Computed values

Hg<sub>2</sub>Al<sub>3</sub> (P-3m1) by hybrid DFT (HSE06) => atomic volume 21 A^3/atom
HfTi<sub>3</sub>Si<sub>2</sub>Ge<sub>2</sub> (Pm) by DFT (PBEsol) => atomic volume 16 A^3/atom
BaPb<sub>3</sub> (R-3m) by WC => atomic volume 33 A^3/atom
Nb<sub>7</sub>Co (Pm-3) by DFT (PBEsol) => atomic volume 17 A^3/atom
MoCr<sub>5</sub>AlGa (Pmm2) by DFT (r2SCAN) => atomic volume 12 A^3/atom
Mo<sub>3</sub>Pt<sub>5</sub> (Cmmm) by BEEF-vdW => atomic volume 16 A^3/atom
Sc<sub>2</sub>YAlN<sub>4</sub> (Cm) by hybrid DFT (HSE06) => atomic volume 12 A^3/atom
PbSi<sub>5</sub>Ge<sub>6</sub> (C222) by DFT (PBEsol) => atomic volume 23 A^3/atom
WCo<sub>2</sub>Al<sub>3</sub> (P4/mmm) by DFT (r2SCAN) => atomic volume 13 A^3/atom
Ni<sub>2</sub>In (Pnma), uniaxially strained by +0.5% along [001] by PET-MAD-S 1.6 (machine-learned potential) => atomic volume 14 A^3/atom; vs observed: unstrained Ni2In (P63/mmc): volume 13.56 Å³/atom (diffraction)
B2 AgSc, under biaxial strain of +1% in the (001) plane by DFT (r2SCAN) => atomic volume 20 A^3/atom; vs observed: unstrained AgSc (Pm-3m): volume 19.86 Å³/atom (diffraction)
W<sub>3</sub>TaSi<sub>8</sub> (Cmmm) by MACE-MPA-0 (machine-learned potential) => atomic volume 14 A^3/atom
rock-salt YN by PET-OMat-S (machine-learned potential) => atomic volume 15 A^3/atom; vs observed: volume 14.65 Å³/atom (diffraction)
Fe<sub>3</sub>Pt (Immm) by revTPSS => atomic volume 13 A^3/atom; vs observed: Fe3Pt (Pm-3m): volume 14.49 Å³/atom (diffraction)
Hf<sub>5</sub>Ti<sub>2</sub>N<sub>3</sub> (R-3m) by DFT (r2SCAN) => atomic volume 15 A^3/atom
antiperovskite La<sub>3</sub>InO (Pm-3m) by MACE-MPA-0 (machine-learned potential) => atomic volume 26 A^3/atom
MnNF (Pmn21), at 4 GPa by DFT (r2SCAN) => atomic volume 10 A^3/atom
Ba<sub>2</sub>IrPdO<sub>6</sub> (Fm-3m) by mBEEF => atomic volume 14 A^3/atom
Cu<sub>2</sub>CdHfSe<sub>4</sub> (I-42m), uniaxially strained by +1% along [001] by MACE-MPA-0 (machine-learned potential) => atomic volume 25 A^3/atom
Fe<sub>8</sub>Pt<sub>6</sub>CoPd (P-1), at 15 GPa by DFT (r2SCAN) => atomic volume 13 A^3/atom
SmNaO<sub>2</sub> (R-3m) by MACE-MPA-0 (machine-learned potential) => atomic volume 19 A^3/atom
WInOBr<sub>4</sub> (C2/m) by rev-vdW-DF2 => atomic volume 26 A^3/atom
PtAgO<sub>2</sub> (P2/m) by vdW-DF2 => atomic volume 15 A^3/atom
Hf2TiRuO8 (C2/m) by DFT (PBEsol) => atomic volume 11 A^3/atom
Ti2STe3 (Pm) by r²SCAN+rVV10 => atomic volume 26 A^3/atom
Rh<sub>3</sub>IrAl<sub>4</sub> (P4/mmm) by HISS+SOC => atomic volume 13 A^3/atom
Sr<sub>2</sub>ZnF<sub>6</sub> (I4/mmm) by DFT (r2SCAN) => atomic volume 14 A^3/atom
Ba3IrO6 (C2/m), +2.4% biaxial strain in the (010) plane by MACE-MPA-0 (machine-learned potential) => atomic volume 18 A^3/atom
alpha-quartz GeO<sub>2</sub> (P3<sub>1</sub>21), uniaxially strained by -3% along [0001] by AM05 => atomic volume 13 A^3/atom; vs observed: unstrained GeO2 (P3121): volume 13.54 Å³/atom (298 K, diffraction)
C<sub>13</sub>H<sub>10</sub>N<sub>4</sub>O<sub>5</sub> (C2), under biaxial strain of +1.5% in the (010) plane by r²SCAN+D3(BJ) => atomic volume 10 A^3/atom; vs observed: unstrained C13H10N4O5 (C2): volume 9.89 Å³/atom (120 K, diffraction)
Rh3Cu2Ag2 (I4/mmm) by DFT (PBEsol) => atomic volume 14 A^3/atom
Au3Pd7 (C2/m) by r²SCAN+D3(BJ)-ATM => atomic volume 16 A^3/atom